tetragonal PdNi2Si2 in I4/mmm, No. 139, at a pressure of 2 GPa; GGA-PBEsol; density of electronic states g(E) within roughly 0.2 eV on either side of the Fermi level 0.589 states/eV per atom
monoclinic As4Se2S3 in C2/c, No. 15, uniaxially strained by -1.2% along [100]; rev-vdW-DF2; electron effective mass 0.54 mₑ
TiCuGa2 in Cmcm; HSE12; computed energy band gap 0.0 eV
monoclinic cuprous ferrite (CuFeO2) in C2/m, No. 12; GGA-PBEsol; density of electronic states g(E) within roughly 0.4 eV on either side of the Fermi level 0.666 states/eV per atom; largest on-site spin moment 3.474 μB [expt.: ordered moment 4.17 μB (for Fe, 4 K, neutron powder diffraction)]
tetragonal Sr3Fe2O4Br2 in I4/mmm, No. 139; GGA-PBEsol; density of electronic states g(E) within roughly 0.4 eV on either side of the Fermi level 0.378 states/eV per atom; DOS spin polarization near E_F -68.68 %; Hill shear modulus 30.47 GPa; Young's modulus E in the Hill approximation 71.84 GPa; c11 144.4 GPa; c12 50.49 GPa
tetragonal Fe4Ir2GaGe in P-4m2, No. 115; HSEsol; computed energy band gap 0.0 eV
monoclinic As2TeSeBr2 in Pm, No. 6; HSE06+D3; computed minimum direct band gap 1.363 eV
tetragonal Zr6In2N in P4/mmm, No. 123, using the Ti6In2N cell parameters; HSE; density of electronic states g(E) within roughly 0.2 eV on either side of the Fermi level 0.551 states/eV per atom
orthorhombic AlGa2N3 in Cmc21, No. 36, uniaxially strained by -4.5% along [001]; GLLB-SC; electron effective mass 0.26 mₑ
tetragonal Hf2RhAu3 in P4mm, No. 99; r²SCAN (remark: doubtful: two programs disagree under PBEsol); refractive index n (λ = 193 nm) 1.736
monoclinic Ca2IrAlO6 in C2/m, No. 12; r²SCAN; average nearest-neighbor distance at the 6-coordinate Al site 1.889 Å
triclinic Rb4AuI2Cl in P-1, No. 2; r²SCAN; length of lattice vector a 10.05 Å; cell parameter along the b axis 10.07 Å; unit-cell parameter c 10.08 Å; ρ 3.806 g/cc; average nearest-neighbor distance ⟨d_NN⟩ 3.495 Å
CaCo2Sn7 in I4/mmm; HSE; volume 22 A^3/atom
rhombohedral UAu2Sn in R-3m, No. 166; MACE-MPA-0 (machine-learned potential); volume 22 A^3/atom [expt.: UAu2Sn (Fm-3m): volume 21.10 Å³/atom (diffraction)]
monoclinic C6H6S6 in P21/c, No. 14, at a pressure of 4.5 GPa; vdW-DF-cx (remark: doubtful); directional harmonic mean hole mass ⟨1/m_h*⟩⁻¹ 3.511 mₑ
orthorhombic Ca2BiInS5 in Cmc21, No. 36, at a pressure of 6 GPa; GGA-PBEsol; directional harmonic mean hole mass ⟨1/m_h*⟩⁻¹ 0.698 mₑ